{"formula": "Al2Au2Y", "sg": "I4/mmm", "xc": "GGA-PBEsol", "remark": "without LO-TO splitting", "top zone-centre optical mode [cm⁻¹]": 318}
{"formula": "SiO2", "sg": "C2221", "case": "+3% uniaxial strain along [001]", "xc": "r²SCAN", "lowest zone-center optical phonon frequency (negative if imaginary) [cm⁻¹]": 17.77, "mean electronic dielectric constant ε∞": 2.117, "directionally averaged long-wavelength refractive index": 1.455, "measured": "unstrained SiO2 (amorphous): electronic permittivity 2.098 (extrapolated from visible refractive index, refractive index dispersion); unstrained SiO2 (quartz, P3121): refractive index 1.5442 (at 589 nm, 293 K)"}
{"formula": "CdSb2Sr2", "sg": "Cmc2_1", "xc": "AM05", "theoretical Eg [eV]": 0.60}
{"formula": "In4P4SeZn", "sg": "R3m", "xc": "PET-OMat-S (machine-learned potential)", "modulus of rigidity (Hill average) [GPa]": 29.00, "isotropic Young's modulus in the Voigt–Reuss–Hill (VRH) scheme [GPa]": 74.31, "elastic constant C11 [GPa]": 101.7, "elastic constant C12 [GPa]": 37.46, "elastic constant C13 [GPa]": 30.36, "elastic constant C33 [GPa]": 109.3}
{"formula": "HgSSn", "sg": "P3m1", "xc": "GGA-PBEsol", "lowest zone-center optical phonon frequency (negative if imaginary) [cm⁻¹]": 69.39}
{"formula": "Ta2VC2Si", "sg": "I4mm", "xc": "r²SCAN+SOC", "remark": "doubtful: it includes the strain energy of another functional's geometry", "enthalpy of formation [eV per atom]": -0.31}
{"formula": "Heusler-type Mn3Si", "xc": "r²SCAN", "remark": "doubtful: the run may have ended in a false, metastable or unconverged electronic or spin state", "magnetization M [Bohr magnetons per atom]": 0.75}
{"formula": "GaTi2", "sg": "Immm", "xc": "r²SCAN", "length of lattice vector a [Å]": 2.997, "unit-cell parameter b [Å]": 3.596, "c-axis lattice parameter [Å]": 8.947, "D_calc [g/cc]": 5.699, "⟨dNN⟩ [Å]": 2.757}
{"formula": "Na2PbGeTe4", "sg": "I-42m", "xc": "r²SCAN", "remark": "doubtful", "mean electronic dielectric constant ε∞": 10.11, "directionally averaged long-wavelength refractive index": 3.179}
{"formula": "rock-salt RbI", "sg": "Fm-3m", "xc": "GGA-PBEsol", "isotropic Poisson ratio (VRH)": 0.294, "aggregate compressional wave velocity VP [km/s]": 2.236, "shear sound speed (polycrystalline) [km/s]": 1.208, "Debye temperature from elastic constants [K]": 110.0, "measured": "Poisson's ratio 0.303 (rock salt, 298 K, Hill average of measured single-crystal constants, ultrasonic pulse), longitudinal speed of sound 2.245 km/s (298 K), transverse speed of sound 1.16 km/s (B1, polycrystal), Debye temperature 103 K (from elastic constants)"}
{"formula": "Ba3SrHf2S8", "sg": "C2", "xc": "rev-vdW-DF2", "remark": "doubtful", "harmonic mean of the directional hole effective masses [m0]": 2.162}
{"formula": "CGeW2", "sg": "P6_3/mmc", "case": "on the lattice of Nb2GeC", "xc": "PET-OMat-S (machine-learned potential)", "lowest zone-center optical phonon frequency (negative if imaginary) [cm⁻¹]": 24.05}
{"formula": "Pb3SnTe4", "sg": "R-3m", "xc": "GGA-PBEsol", "remark": "doubtful", "electron effective mass [m0]": 0.12}
{"formula": "AgGa5Sc3", "sg": "P-62m", "xc": "r²SCAN+D3(BJ)", "enthalpy of formation [eV per atom]": -0.62}
{"formula": "ordered BeSe0.4Te0.6", "sg": "I-4m2", "xc": "LDA", "theoretical direct band gap [eV]": 1.732}
{"formula": "H2NiTi2", "sg": "I4/mmm", "xc": "HISS", "remark": "doubtful: it relaxed to a cell whose proportions differ from the given one's by over 8%", "lowest zone-center optical phonon frequency (negative if imaginary) [cm⁻¹]": 40.18}